| Compound | Symmetry | System | experiment | Theory | Remark | Result |
|---|---|---|---|---|---|---|
| tetragonal Lu3FeCo2C3 | P-4m2 | - | - | DFT-r2SCAN | - | energy of formation -0.36 eV per atom |
| rhombohedral Ba3Mo2O9 | R-3c | - | - | r2SCAN+rVV10 | - | shear modulus 34 GPa; Young's modulus 90 GPa |
| orthorhombic NbZnAlSi | Imm2 | - | - | DFT-r2SCAN | - | volume 14.9 Å³ per atom |
| cubic K4FeTe3 | P213 | - | - | r2SCAN+rVV10 | - | density 3.27 g/cm³; energy above competing phases 48 meV/atom; cohesive energy 2.95 eV/atom |
| triclinic GeTaWS7 | P-1 | - | - | r2SCAN+rVV10 | - | energy of formation -0.72 eV per atom |
| orthorhombic CuO | Pbcm | - | CuO (C2/c): ordered moment 0.65 μB (for Cu) | r2SCAN+U+rVV10 | - | largest atomic moment 0.65 μB; magnetisation 0.00 T; lead of parallel spins over the best other order -64 meV per magnetic atom |
| rhombohedral CdOI2 | R3m | - | - | r2SCAN+rVV10 | - | net moment 0.00 μB per atom |
| monoclinic Sr2Ge3O8 | C2/m | (31-1) face | - | DFT-r2SCAN | - | ionization potential 6.39 eV |
| rhombohedral Mg3WO6 | R-3 | nonmagnetic calculation | - | DFT-r2SCAN | - | volume 10.8 Å³ per atom |
| trigonal ZnGaAlAs2Se | P3m1 | - | - | DFT-HSE06 | - | computed least direct gap 1.71 eV; density 4.70 g/cm³; energy above competing phases 8 meV/atom |
| NaMgCd6 | P-6m2 | - | - | DFT-r2SCAN | - | density 6.96 g/cm³; energy above competing phases 26 meV/atom; cohesive energy 1.23 eV/atom; states at Fermi level 0.29 per eV per atom |
| orthorhombic LaCoInO5 | Pbam | - | - | r2SCAN+U | - | net moment 0.00 μB per atom |
| monoclinic NiPdO3 | C2/m | - | - | r2SCAN+U | - | energy of formation -0.78 eV per atom |
| MnSi2P4 | Cm | double counting: fixed, bands: pbesol, kelvin: 600 | - | PBEsol+DMFT at 600 K with a fixed double counting, paramagnetic | - | paramagnet's gap by DMFT 0.0 eV; mass enhancement by DMFT 1.72; electronic heat capacity coefficient γ by DMFT, per formula unit 24.1 mJ/(mol K²); paramagnet's largest lasting local moment along one axis by DMFT 0.76 μB; largest instantaneous local moment along one axis by DMFT 1.91 μB |
| Pb3TiO6 | Cmc21 | - | - | r2SCAN+rVV10 | - | volume 15.2 Å³ per atom |
| Ag3Ge2 | P-3m1 | - | - | DFT-r2SCAN | - | energy of formation 0.31 eV per atom |
| HfCo2Be | Fm-3m | - | - | DFT-r2SCAN | - | volume 12.3 Å³ per atom |
| monoclinic GeMoO4 | Cc | - | - | DFT-r2SCAN | - | net moment 0.00 μB per atom |
| trigonal SnMo3SiN5 | P-31m | - | - | r2SCAN+rVV10 | - | volume 12.2 Å³ per atom |
| monoclinic Y2ZnRuO6 | P21/c | - | - | PET-OMat, harmonic, on a structure that the potential relaxed and DFT didn't | - | lowest optical phonon at Γ (negative if imaginary) by a learned potential 74 cm⁻¹; highest phonon at Γ without the LO shift by a learned potential 670 cm⁻¹; lowest phonon among the waves that double the cell (negative if imaginary) by a learned potential 40 cm⁻¹; most imaginary phonon (negative, or 0 if there is none) by a learned potential 0 cm⁻¹; top of the phonon spectrum by a learned potential 670 cm⁻¹; mean phonon frequency by a learned potential 314 cm⁻¹ |
| monoclinic NiScF7 | P21 | - | - | DFT-r2SCAN | - | computed least direct gap 1.39 eV |
| triclinic PdIn2SiSe6 | P-1 | - | - | r2SCAN+rVV10 | - | volume 26.1 Å³ per atom |
| tetragonal NaGaH4 | I41/a | - | - | DFT-r2SCAN | the crystal is unstable | energy to give off H2 0.06 eV per molecule |
| monoclinic PtAlNbO6 | C2/m | - | - | the learned potential PET-MAD, at its own relaxed structure and not DFT's | - | volume in a learned potential, at its own relaxed structure 12.31 Å³ per atom; formation energy in a learned potential, at its own relaxed structures -2.086 eV per atom; energy above rivals in a learned potential, at its own relaxed structures 169 meV per atom |
| monoclinic ZrCo3Ge3 | C2/m | - | - | DFT-r2SCAN | - | energy of formation -0.28 eV per atom |
| Y2Re2O7 | Fd-3m | - | - | DFT-HSE06 | - | computed least direct gap 2.39 eV |
| monoclinic Zn3NiS5 | P21 | - | - | r2SCAN+rVV10 | - | net moment 0.00 μB per atom |
| BaInBi | P3m1 | (11-20) surface | - | r2SCAN+rVV10 | - | surface energy 0.55 J/m² |
| monoclinic GeBPO5 | P21/c | - | - | r2SCAN+rVV10 | - | energy of formation -2.19 eV per atom |
| orthorhombic P4S5 | P212121 | - | P4S5 (P21/m): volume 23.20 Å³/atom (diffraction) | r2SCAN+rVV10 | - | volume 26.6 Å³ per atom |
| triclinic YBiCoS5 | P-1 | - | - | r2SCAN+rVV10 | - | volume 20.8 Å³ per atom |
| monoclinic Ti5As2 | P21/m | - | - | r2SCAN+rVV10 | - | net moment 0.00 μB per atom |